Simulation summary

Q: What does MS2 give for Tl2CdSnSe4 (I-42m)?
A: The cell volume per atom is 28.0 Å³/atom.

Q: What does PBE+D3 give for MgNi3C (Pm-3m)?
A: The cell volume per atom is 10.8 Å³/atom.

Q: What does LAK give for orthorhombic BaI2 (Pnma)?
A: The cell volume per atom is 44.9 Å³/atom.
Measurements on it find a volume of 42.18 Å³/atom (diffraction).

Task: estimate the PBE+D3 result for Tl₄PbTe₃ (I4/mcm, No. 140).
Answer: cell volume per atom 32.0 Å³/atom
Measurements on it find a volume of 31.96 Å³/atom (diffraction).

Task: estimate the BLYP result for rhombohedral Sb (remark: it relaxed far from the starting structure).
Answer: cell volume per atom 82.7 Å³/atom
Measurements on it find a volume of 29.96 Å³/atom (4 K, diffraction).

Q: What does HSE06+D3 give for Pb5S2I6 (C2/m)?
A: The cell volume per atom is 34.0 Å³/atom.
Experimentally, it has a volume of 35.26 Å³/atom (diffraction).

Task: estimate the BEEF-vdW result for Na₂Ti₆O₁₃ (C2/m, No. 12).
Answer: cell volume per atom 12.6 Å³/atom
Experimentally, it has a volume of 12.20 Å³/atom (diffraction).

Task: estimate the PBE+D3 result for ZrSeS (P3m1, No. 156).
Answer: cell volume per atom 23.1 Å³/atom

Task: estimate the vdW-DF2 result for H₃PO₄ (P2₁/c, No. 14).
Answer: cell volume per atom 10.5 Å³/atom
When H3PO4 (P21/c) is measured, the volume is 9.80 Å³/atom (293 K, diffraction).

Task: estimate the OFR2 result for tongbaite (Cr₃C₂).
Answer: cell volume per atom 8.6 Å³/atom
Measurements on Cr3C2 (Pnma) find a volume of 8.98 Å³/atom (diffraction).

Q: What does rVV10 give for rocksalt NaF (Fm3̄m, No. 225)?
A: The cell volume per atom is 12.4 Å³/atom.
As measured, NaF (Fm-3m) has a volume of 12.44 Å³/atom (303 K, diffraction).

Task: estimate the PBEsol result for Ca₂ZnSi₂O₇ (P4̄2₁m, No. 113).
Answer: cell volume per atom 12.6 Å³/atom
As measured, it has a volume of 12.80 Å³/atom (diffraction).

Task: estimate the HSE06 result for LaCuOTe (P4/nmm, No. 129).
Answer: cell volume per atom 20.5 Å³/atom

Task: estimate the r²SCAN result for Tl₂Cu₂SnS₄ (Ibam, No. 72).
Answer: cell volume per atom 23.0 Å³/atom
When it is measured, the volume is 22.58 Å³/atom (175 K, diffraction).

Q: What does revTPSS give for Be₃Al₂Si₆O₁₈ beryl?
A: The cell volume per atom is 11.9 Å³/atom.
Experiment gives it a volume of 11.63 Å³/atom (diffraction).

Task: estimate the r2SCAN+D4 result for Mo.
Answer: cell volume per atom 15.5 Å³/atom
As measured, Mo (Im-3m) has a volume of 15.59 Å³/atom (diffraction).